First-principles data

| Formula | Space group | Case | Theory | Result | measured |
|---|---|---|---|---|---|
| ThIr3Si2 | P6/mmm, #191 | - | r2SCAN meta-GGA | magnetic moment 0.00 μB per atom | - |
| Be4B | P4/nmm, #129 | - | DFT (PBE) | bulk modulus 139 GPa | bulk modulus = 123 GPa (298 K, adiabatic) |
| PdTeI4 | P21/c | - | optB86b-vdW | volume 35.8 Å³ per atom | - |
| L21 Fe2VAl | - | - | r2SCAN meta-GGA | shear modulus 164 GPa; Young's modulus 400 GPa | - |
| Na4GeO4 | P-421c, #114 | - | a learned potential, on a structure that the potential relaxed and DFT didn't | volume by a learned potential, on a structure that it relaxed and DFT didn't 12.74 Å³ per atom; formation energy by a learned potential, on a structure that it relaxed and DFT didn't -1.935 eV per atom; energy above rivals by a learned potential, on a structure that it relaxed and DFT didn't 44 meV per atom | - |
| Hf2NiBe3 | R-3m, #166 | - | r2SCAN meta-GGA | magnetic moment 0.11 μB per atom | - |
| TaMnSi | P-62m, #189 | - | r2SCAN meta-GGA | magnetic moment 0.00 μB per atom | - |
| GdBi2AuO6 | P2/m, #10 | - | r2SCAN meta-GGA | volume 15.1 Å³ per atom | - |
| MgZr | P-6m2 | - | DFT (PBE) | density 4.29 g/cm³; cohesive energy 3.78 eV/atom; states at Fermi level 0.61 per eV per atom | - |
| SrSiF6 | P4/mnc, #128 | - | DFT (PBE) | theoretical least direct gap 7.06 eV | - |
| BaCu6P2 | I4/mmm, #139 | - | r2SCAN+rVV10 | formation energy -0.36 eV per atom | - |
| (CNCl)2(CO2) | P-3m1, #164 | - | r2SCAN+D4 | volume 18.3 Å³ per atom | - |
| Yb3Pt4 | R-3, #148 | - | r2SCAN meta-GGA | magnetic moment 0.22 μB per atom | - |
| SmMnCoSiC | C2/m, #12 | - | a learned potential, on a structure that the potential relaxed and DFT didn't | volume by a learned potential, on a structure that it relaxed and DFT didn't 13.77 Å³ per atom; formation energy by a learned potential, on a structure that it relaxed and DFT didn't -0.497 eV per atom; energy above rivals by a learned potential, on a structure that it relaxed and DFT didn't 14 meV per atom | - |
| (C4H6O2)(Br2) | C2/m, #12 | - | r2SCAN+D4 | formation energy -0.31 eV per atom | - |
| Tl2CdSnSe4 | I-42m, #121 | start: r²SCAN | G0W0@r2SCAN | least direct gap by G0W0 from r2SCAN 1.54 eV; excess of the least direct gap over the band gap by G0W0 from r2SCAN 0.00 eV | band gap = 1.39 eV (optical) |